DFT results

* ThHgSbP in P3m1: HSE magnetic moment 0.00 Bohr magnetons per atom
* Sc4Se4S in I4/m, wavelength: 633, thickness: 200: GGA-PBEsol CIELAB a* -2, b* component in CIE L*a*b* color space -3, C*ab 4, solar absorptance of a flat surface 62 %, daylight transmittance at a film thickness of 200 nm 1 %, width of the photon-energy range with indefinite permittivity 0.00 eV
* Zn(ClO4)2 in P21/c: HSE06, on the structure from r2SCAN+rVV10, of the electrons alone, at long wavelengths index of refraction calculated with HSE06 1.570, birefringence at the HSE06 level 0.020
* LuRh3O6 in C2/m: r²SCAN cell volume per atom 12.1 A^3/atom
* CsRu2As2 in I4/mmm: r2SCAN, for the best-conducting or the mean polarisation lowest plasmon excitation energy (polarization-averaged or polarized along the best-conducting direction) 13.81 eV
* Ga2TeS2 in I41md: r2SCAN+rVV10 crystallographic density Dx 4.34 g/cm³, energy relative to competing phases -18 meV/atom, atomisation energy per atom 3.63 eV atom⁻¹
* CdInAlTe4 in I-4: r2SCAN+rVV10 conduction-band effective mass 0.51 m0
* NaZnSb in P4/nmm: PBEsol, quasi-harmonic to first order αL (directional mean, 300 K, PBEsol) 26.0 ppm/K, average Grüneisen parameter at 300 K (PBEsol) 1.48; vs measured: linear thermal expansion coefficient 31.9 10⁻⁶/K (tetragonal PbClF (Cu2Sb) type, 298 to 868 K, high-temperature synchrotron powder XRD)
* BeV2O6 in C2: r²SCAN cell volume per atom 13.9 A^3/atom
* Cu2ZrBr3Cl3 in P3: r²SCAN cell volume per atom 26.7 A^3/atom
* ZnAuPS4 in I-4: r²SCAN E_f -0.37 eV atom⁻¹
* PtUO4 in C2/m: r2SCAN+D4 energy relative to competing phases 61 meV/atom